formula; space group; case; theory; result
Ir7Ru(111) surface; Fm-3m; -; RPBE; adsorption energy of N by RPBE 0.00 eV
Mg3Sn2O7; Cmc21; -; a hybrid's calculation of manganese's light (HSE06 ΔSCF on r²SCAN+U's structure, scaled to measurement); energy of Mn²⁺'s emission 1.881 eV
L21 AlNbCo2(331) surface; -; -; r²SCAN; work function 4.40 eV
ZnBa2N2(110) surface; I4/mmm; -; r²SCAN; surface energy 0.42 J/m2
V3O8H; P21/m; -; HSE06; calculated band gap 3.38 eV
Ag2SiS3; P21/c; (100) surface; r²SCAN+rVV10; surface energy 0.46 J/m2
TlPtLaH2; P63/mmc; -; r²SCAN; energy of formation -0.66 eV/atom
WMg3O6; R-3; -; r²SCAN; "elongation of the equilibrium shape 1.03; flatness of the equilibrium shape 1; share of the equilibrium shape on its main form of face 35 %; mean surface energy of the equilibrium shape 1.18 J/m²; formation energy of a 5 nm particle -2.649 eV per atom; sphericity of the equilibrium shape 0.96"
Al3Sr5F19(001) surface; I4/m; -; r²SCAN; ionization energy 8.20 eV
Sc3Ga5O12; Ia-3d; -; an optimally tuned hybrid (PBE-based, with a spin-orbit correction); calculated excess of the least direct gap over the band gap, by the optimally tuned hybrid 0.00 eV
Fe3MnTa2; P63/mmc; double counting: fixed, kelvin: 600; r²SCAN+DMFT at 600 K with a fixed double counting; magnetic ions' share of the states at the poorer edge of the gap by DMFT, taken as 0 if there is no gap or a wide band sets it 0.00 %
CsHf2As3O12; R-3c; -; HSE06; calculated band gap 6.54 eV
BeCdS2; I-42d; -; HSE06; "calculated least direct gap 3.56 eV; calculated band gap with spin-orbit coupling 3.55 eV"
Ti6BaO13; P-1; thallium substitutional on titanium (Tl_Ti); the study of a defect (r²SCAN, against HSE06's band edges); defect's formation energy in mid-gap, under the growth that favours it 2.02 eV
CdZrAs2O8; I-4m2; -; r²SCAN; bulk modulus 158 GPa
HfTeSe; P3m1; -; r²SCAN+rVV10; bulk modulus 31 GPa
211 MAX phase AlZr2C(10-10) surface; -; -; PBEsol; surface energy 1.84 J/m2
In2TeSe; P-6m2; start: r²SCAN; GW (G0W0 from r²SCAN); calculated band gap 0.99 eV
GaZnMn6N2; P4/mmm; -; r²SCAN; "largest atomic moment 3.16 μB; magnetisation 0.00 T; size of the spin polarisation at Fermi level 16 %; lead of parallel spins over the best other order -71 meV per magnetic atom"
Cu2Nd4O7; C2/m; -; r²SCAN; energy of formation -2.89 eV/atom
Ir8As23N; Pm; -; HSE06; calculated band gap 0.28 eV
NbSnO4; Cm; hydrogen in an interstitial position (H_i); the study of a defect (r²SCAN, against HSE06's band edges, with one trapped carrier's self-interaction removed); defect's formation energy in mid-gap, under the growth that favours it 0.71 eV
8H-SiC; -; palladium substitutional on silicon (Pd_Si); the study of a defect (r²SCAN, against HSE06's band edges); defect's formation energy in mid-gap, under the growth that favours it 5.62 eV
Ga11Ca3(123) surface; Immm; -; r²SCAN; work function 3.85 eV